Computed values

| Formula | Symmetry | System | Theory | Remark | Result | experimental value |
|---|---|---|---|---|---|---|
| Zr5Ge3O16 | I-4 | - | r²SCAN | - | mean atomic volume 11 Å³/atom | - |
| CaHf2N3 | C2/m | - | r²SCAN | - | formation energy -1.8 eV atom⁻¹ | - |
| InAl7Sb8 | Pmn2_1 | - | r²SCAN+rVV10 | - | K0 56 GPa | - |
| BaCu2O4 | P2/m | - | HSE | - | theoretical smallest valence-to-conduction band separation at the same k-point 3.11 eV | - |
| Mg6Se5S | C2/m | - | the study of doping limits (r²SCAN, against HSE06's band edges) | - | depth of the n-type pinning level below the bottom of the conduction band -0.21 eV; p-type Fermi level limit above Ev -0.01 eV; min(n-type doping limit below CBM, p-type doping limit above VBM) -0.21 eV | - |
| ScAu2In | P4/mmm | - | r²SCAN | - | mean atomic volume 20 Å³/atom | ScAu2In (Fm-3m): volume 18.73 Å³/atom (diffraction) |
| Gd2FeSbO7 | Imma | (031) facet | r²SCAN+U | may be polar | surface energy σ 1.2 J m-2 | - |
| LaAgBi10Ta4O28 | P1 | - | r²SCAN | - | shear modulus of elasticity 58 GPa; modulus of elasticity in tension 146 GPa | - |
| SrIBr | P-3m1 | (0001) facet, alt. termination | r²SCAN | - | surface energy σ 0.0 J m-2 | - |
| CsNaLiCuTe2 | P-4m2 | - | HSE06+D3 | - | theoretical energy band gap 1.7 eV | - |
| Mg2CdSe3 | P-3m1 | (10-13) facet | r²SCAN | - | surface energy σ 0.5 J m-2 | - |
| Mg4CdTe5 | I-4 | - | an optimally tuned hybrid (PBE-based, with a spin-orbit correction) | - | theoretical direct–fundamental bandgap difference (optimally tuned hybrid functional) 0.00 eV | - |
| Li3NiFeSc3O8 | C2 | - | r²SCAN+U | - | K0 140 GPa | - |
| Ba4CaLaFe6O16 | Pmmm | oxygen self-interstitial (O_i) | r²SCAN+U | - | interstitial oxygen binding energy 0.00 eV; ΔV_rel(O_i) 2.0 Å³; ΔM_tot of the cell on adding one O atom 0.00 μ_B; magnitude of ΔV on incorporation of one O atom 2.0 Å³ | - |
| MgMoN2 | P63/mmc | - | HSE | - | mean atomic volume 10 Å³/atom | volume 9.68 Å³/atom (298 K, diffraction) |
| V3Ni9Cu2Zn2 | P21/m | - | r²SCAN | the magnetic order is undecided | largest site-resolved magnetic moment 0.33 μ_B; μ0M 0.00 T; modulus of the electron spin polarization P(EF) 0.00 %; ferromagnetic stabilization energy relative to the lowest competing magnetic order -1 meV per magnetic atom | - |